Simulation summary

| formula | space group | case | theory | calculated VBM–CBM gap [eV] | measured |
|---|---|---|---|---|---|
| Ta$_{2}$Cu$_{3}$IrAl$_{2}$ | No. 99 | - | BEEF-vdW | 0.00 | - |
| Ba2ZrSnO6 | R-3 | - | LDA | 4.42 | BaZr0.5Sn0.5O3 (alloy, Pm-3m): band gap 4.2 eV (UV-vis diffuse reflectance at room temperature) |
| MgCdZn2Te4 | P-42m | - | HSE06 | 2.14 | - |
| Bi$_{2}$Se$_{2}$IBr | No. 6 | - | DD-PBE0 | 1.90 | - |
| GeClI | No. 62 | - | GW (G₀W₀@r²SCAN) | 3.71 | - |
| RbTlBa2Br6 | R3 | on the lattice of KTlBa2Br6 | SOGGA11-X | 6.56 | - |
| Sr$_{2}$CN$_{2}$ClBr | No. 8 | - | optB88-vdW | 4.05 | - |
| GaAl$_{3}$AsSb$_{3}$ | No. 156 | +2.4% uniaxial strain along [0001], other dimensions held | revM06 | 1.59 | - |